compound & symmetry & system & theory & volume [Å³ per atom] & observed \\
\hline
CuPt-ordered Ga$_{0.5}$Al$_{0.5}$As & - & - & DFT (PBEsol) & 22.8 & - \\
Mg2Si & Fm-3m & -0.5% biaxial strain in the (110) plane & PET-OMAD-S (machine-learned potential) & 20.9 & unstrained Mg2Si (Fm-3m): volume = 21.34 Å³/atom (diffraction) \\
Ga$_2$PN & P-4m2, no. 115 & - & PET-OMAD-S (machine-learned potential) & 15.4 & - \\
ordered Ga$_{0.5}$Al$_{0.5}$N & P3m1, no. 156 & - & PBE+D3 & 11.0 & - \\